Formula; Symmetry; System; Functional; Calculated band gap [eV]; lab value
ScInSe3 (scandium indium selenide); P2_1/m, No. 11; -; HSE12; 2.08; -
C18H18Br2N2O2; P-1, No. 2; -; sX-LDA; 4.05; -
NaLiZnS2; P3m1; +0.75% biaxial strain in the (0001) plane; HSE12; 3.34; unstrained NaLiZnS2 (alloy, P-3m1): band gap 3.41 eV (UV-Vis transmission)
LaPd intermetallic; Cmcm, No. 63; -; rSCAN; 0.00; -
HfSi3C4; Amm2, No. 38; -; sX-LDA; 1.54; -
EuCo4As3 (europium cobalt arsenide); P4/mmm, No. 123; at the lattice parameters of EuCo4P3; HSE06 hybrid DFT; 0.00; -
CrRhPtPd intermetallic; P4mm, No. 99; (100) biaxial strain, ε∥ = +3%, ε⊥ = 0; r2SCAN meta-GGA; 0.00; -
BSe; Fmm2; -; HSE06+D3; 2.86; -
wurtzite CdSe; P6_3mc, No. 186; uniaxial [1-100] strain of +2.4%, laterally clamped; HSE06 hybrid DFT; 1.45; unstrained CdSe (α, P63mc): band gap 1.74 eV (298 K)
Fr4NaAg3S4 (francium sodium silver sulfide); C2/m, No. 12; -; HSEsol; 2.43; -
GeC; P6_3/mmc, No. 194; under uniaxial strain of -3.6% in the [0001] direction; HSE06 hybrid DFT; 0.76; -
PN2Cl5; P1; at 1.5 GPa; GW (G0W0 from HSE06); 6.54; -
Al2Ga3P4As; R3m, No. 160; at the lattice parameters of Ga3Al2P4Sb; HSE06 hybrid DFT; 2.03; -
Zn2La3YO8 (zinc lanthanum yttrium oxide); Amm2, No. 38; -; HSE06 hybrid DFT; 2.04; -
VRhAuZn intermetallic; I-4m2, No. 119; at the lattice parameters of TaRhAuZn; BEEF-vdW; 0.00; -
In4Ga2AlP7; R3m; +1% uniaxial strain along [1-100]; SCAN+rVV10; 0.96; -